Computed values

Nb₃Sn₂Ti₃ (R32), (101̄0)-oriented surface / r2SCAN / work function: 3.9 eV
AgI₂ (C2/m) / Ziman's formula (on r²SCAN's electron-phonon coupling, with PBEsol's spin-orbit correction) / temperature coefficient of the phonon-limited resistivity at 300 K (r2SCAN, with any spin-orbit correction): 0.339 % per K
eta-TiNi3 (P63/mmc), (20-21) surface, no spin / r2SCAN / surface energy σ: 2.7 J/m^2
OSb₃Te₃ (P6₃/m) / r²SCAN, intrinsic part, bands filled at 300 K / spin Hall conductivity σSH from the r2SCAN meta-GGA: 151 ħ/e S/cm
Y2MnO4(AsO4) (I-4m2), (100) surface / r2SCAN / IP: 6.5 eV
Sr3In2P4 (Pnnm), temperature: 600, carriers: holes, doping: 19 / r²SCAN's bands with HSE06's correction to the gap (with spin-orbit coupling) / calculated band gap in the presence of spin-orbit coupling: 1.32 eV
Ag₂Ba₂Te₃ (C2/m) / r²SCAN+rVV10 / largest eigenvalue of κ_lat (r2SCAN, phonon BTE, T = 300 K): 0.57 W m⁻¹ K⁻¹
Ge₂S₅Sb₂ (P3̄m1) / r²SCAN+rVV10 / spin polarization P of the electric current (P < 0 for minority spin): 0.00 % / rms electron velocity at the Fermi level: 2.18 10⁵ m/s / lowest Drude plasma frequency in any crystal direction: 0.69 eV / ρλ product: 163.7 10⁻¹⁶ Ω m² / ρ × λ (best axis): 146.8 10⁻¹⁶ Ω m² / highest ρλ among the transport axes: 212.6 10⁻¹⁶ Ω m²
Hf₃InO (Cmcm), (023)-oriented surface / r2SCAN / work function: 3.8 eV
BIr₃Sc (Pm3̄m) / Ziman's formula (on r²SCAN's electron-phonon coupling, with PBEsol's spin-orbit correction) / temperature coefficient of the phonon-limited resistivity at 300 K (r2SCAN, with any spin-orbit correction): 0.351 % per K
LiMgAg4 (C2/m) / r²SCAN, intrinsic part, bands filled at 300 K / spin Hall conductivity σSH from the r2SCAN meta-GGA: 183 ħ/e S/cm
Sr4PtO6 (R-3c) / Boltzmann equation in the hybrid HSE06 / relative coherence contribution to the lattice thermal conductivity at 300 K (BTE, HSE06): 11.10 % / κph anisotropy ratio (max/min, 300 K, HSE06-BTE): 1.15 / HSE06 lattice thermal conductivity along the least conductive direction at 300 K: 3.13 W m⁻¹ K⁻¹ / average phonon broadening relative to mode frequency at 300 K from the BTE with the HSE06 hybrid functional: 2.01 % / average lattice thermal conductivity at 300 K from the Boltzmann transport equation (HSE06): 3.29 W m⁻¹ K⁻¹
K₂MnNaO₄ (P2₁/m) / r²SCAN+U (remark: without LO-TO splitting) / ω_max(Γ): 831 1/cm
rhombohedral LaAlO3 (R-3c), temperature: 300 / Boltzmann equation in PET-MAD, on a structure that the potential relaxed and DFT didn't / average lattice thermal conductivity at 300 K from the Boltzmann transport equation with a machine-learned potential: 12.14 W m⁻¹ K⁻¹ / lattice thermal conductivity along the most conductive direction at 300 K from the Boltzmann transport equation with a machine-learned potential: 13.12 W m⁻¹ K⁻¹ / lowest principal lattice thermal conductivity (LTC) at 300 K from a phonon BTE calculation with a machine learning potential (MLP): 11.65 W m⁻¹ K⁻¹ / ratio of largest to smallest principal lattice thermal conductivity at 300 K from the phonon Boltzmann equation with a machine-learnt potential: 1.13 / orientation-averaged phonon thermal conductivity at 300 K excluding phonon-isotope scattering (BTE with MLIP force constants): 12.15 W m⁻¹ K⁻¹ / mean relative phonon linewidth at 300 K (BTE, machine-learning potential): 2.06 %; vs experiment: thermal conductivity = 11.5 W/(m K) (295 K, dc heated bar)
alpha-cristobalite GaO₄P / B3LYP / net magnetic moment μ: 0.0 μB per atom
O₉Pd₄Ta₂ (P3̄c1), (011̄1)-oriented surface / r²SCAN+U (remark: perhaps lowered by a distortion) / surface energy σ: 0.8 J/m^2
SrZrSe3 (Pnma) / phonons at Γ and the response to a field (r²SCAN+rVV10) / static permittivity entered in the AMSET transport calculation: 26.5 / effective energy of the polar optical phonons: 25 meV
Nb₂W₃ (I4/mmm) / r²SCAN+rVV10 / ⟨ε2^inter⟩ (λ = 800–2500 nm): 33.8 / average 700–1350 nm optical absorption per particle volume for a small spherical nanoparticle in water: 4.3 μm² per μm³ / average 400–700 nm optical absorption per particle volume for a small spherical nanoparticle in water: 11.4 μm² per μm³
CaGd₂O₄ (Pnma) / r2SCAN / formation energy from the elements: -3.5 eV per atom
NbO₄Sc (C2/m) / r2SCAN / BTE-calculated LTC along the a axis at 300 K using r2SCAN: 7.59 W m⁻¹ K⁻¹ / κL along b at 300 K (r2SCAN, phonon BTE): 13.67 W m⁻¹ K⁻¹ / lattice thermal conductivity along [001] at 300 K obtained by solving the BTE with r2SCAN force constants: 6.68 W m⁻¹ K⁻¹ / r2SCAN BTE mean free path Λ50 at 50% thermal conductivity accumulation at 300 K: 41.6 nm / isotopically pure average lattice thermal conductivity at 300 K (r2SCAN, BTE): 9.36 W m⁻¹ K⁻¹ / four-phonon scattering fraction for heat-carrying modes at 300 K from the Boltzmann transport equation with r2SCAN: 7.1 %
ClCuO₂Sr₂ (R3̄m) / r2SCAN / shear elastic modulus: 21 GPa / elastic modulus (E): 55 GPa
Co₇Fe (Fm3̄m) / revTPSS / mass density: 9.21 g cm⁻³ / electronic DOS g(EF): 0.88 per eV per atom
Li3BiO4 (P2/c) / HSE06, with r²SCAN's spin-orbit correction / calculated photodiode Eg: 3.11 eV
Cu₂GaHf (P6₃/mmc), (101̄3)-oriented surface / PBEsol / surface energy σ: 2.0 J/m^2
La₂O₄Sr (Pnma), (100)-oriented surface / r2SCAN / surface energy σ: 0.8 J/m^2
chalcopyrite AlLiTe₂ / Boltzmann equation in r²SCAN / coherence fraction κC/(κP + κC) at 300 K from r2SCAN BTE calculations: 1.00 % / lattice thermal conductivity anisotropy ratio κ_max/κ_min at 300 K (BTE, r2SCAN): 1.35 / lattice contribution to the thermal conductivity along the least conducting axis at 300 K, calculated by solving the BTE with the r²SCAN functional: 6.38 W m⁻¹ K⁻¹ / mean relative spectral width of the phonon modes at 300 K from Boltzmann transport theory at the r²SCAN level: 1.10 % / Tr(κL)/3 (r2SCAN, T = 300 K): 7.1 W m⁻¹ K⁻¹
BiMnO3 (Pnma) / r²SCAN, with independent particles / extinction coefficient k of the film at 365 nm: 0.41 / index of refraction of the film at 365 nm: 2.99
B₄CoFe₃ (Pm) / r2SCAN / maximum atomic magnetic moment μ_max: 2.12 μ_B / volume magnetization μ0M: 0.00 T / absolute DOS spin polarization at EF: 0.00 % / E(lowest non-FM order) − E(FM): -44 meV per magnetic atom
Hg₅Pb (Pmmn), (031)-oriented surface / r²SCAN+rVV10 / surface energy σ: 0.5 J/m^2
Rb2LiScF6 (Fm-3m) / r2SCAN / mass density: 3.89 g cm⁻³ / energy relative to competing phases: -8 meV per atom / atomisation energy per atom: 4.82 eV per atom
AlNOZn (Pmc2₁) / r²SCANh (remark: without LO-TO splitting) / ω_max(Γ): 786 1/cm
BiInO₆Te (P312) / r²SCAN with the gap of HSE06, with independent particles / extinction coefficient k of the film at 633 nm: 0.00 / index of refraction of the film at 633 nm: 2.19